First-principles data

Compound & Symmetry & Case & experimental value & Theory & Mean atomic volume [Å³ per atom] \\
\hline
A15 Nb$_3$Ga & No. 223 & - & volume = 17.21 Å³/atom (diffraction) & GGA-PBEsol & 16.8 \\
B2 YRh & No. 221 & - & volume = 19.77 Å³/atom (diffraction) & PET-OMAD-S (machine-learned potential) & 19.3 \\
B2 ZrRu & No. 221 & at 4 GPa & ZrRu (Pm-3m) at ambient pressure: volume = 17.16 Å³/atom (diffraction) & GGA-PBEsol & 16.6 \\
HfNb$_2$C & No. 194 & - & - & GGA-PBEsol & 15.8 \\
cubic boron nitride & - & - & volume = 5.91 Å³/atom (diffraction) & GGA-PBE & 5.9 \\
zinc-blende indium(III) phosphide & - & - & volume = 25.41 Å³/atom (diffraction) & GGA-PBEsol & 25.3 \\
NbWSi$_4$ & No. 65 & - & - & PET-OMat-S (machine-learned potential) & 14.2 \\
Cs$_2$PdC$_2$ & No. 164 & - & volume = 29.02 Å³/atom (diffraction) & PET-OMat-S (machine-learned potential) & 30.4 \\
zinc-blende Si$_{0.5}$Ge$_{0.5}$ & No. 216 & +1% biaxial strain in the (001) plane & - & GFN1-xTB (tight binding) & 23.4 \\
diamond cubic Si & Fd-3m & - & volume = 20.02 Å³/atom (298 K, diffraction) & rSCAN & 20.1 \\
RuIrGeSi & No. 99 & - & - & GGA-PBEsol & 13.4 \\
ordered K$_{0.5}$Na$_{0.5}$F & No. 123 & - & - & optB88-vdW & 16.4 \\